HfNiSi3Ta in Amm2, no. 38 by HSE12s → density of states within about 0.2 eV of the Fermi energy 0.312 states/eV per atom, Hill shear modulus 78.25 GPa, VRH-averaged elastic modulus E 201.7 GPa, Poisson's ratio (Voigt–Reuss–Hill average) 0.288, longitudinal acoustic velocity (polycrystalline average) 5.363 km/s, polycrystalline shear wave velocity 2.924 km/s
Cu5Rh in P4/mmm, no. 123 by DFT (PBEsol) → V/N 12 Å³/atom
CsF6KPb in P3m1, no. 156 by HISS → V/N 19 Å³/atom
Cu5Pd in R32, no. 155 by EAM (force field) → V/N 13 Å³/atom
SnHgS2 in R-3m by HSE06 hybrid DFT (remark: doubtful: it relaxed to a cell whose proportions differ from the given one's by over 8%; without LO-TO splitting) → highest optical phonon frequency at Γ 357 cm^-1
A-type Y2O3 in P-3m1, +5.4% shear strain between [0001] and [11-20] by HSE06 hybrid DFT → computed energy band gap 5.7 eV; vs experimental value: unstrained Y2O3 (bixbyite, Ia-3): band gap 5.5 eV
wolframite-type ScTaO4 in P2/c, -1% uniaxial strain along [100] by DFT (PBEsol) → computed energy band gap 4.1 eV
AsLaRh in I4_1md, no. 109 by AM05+SOC → computed energy band gap 0.0 eV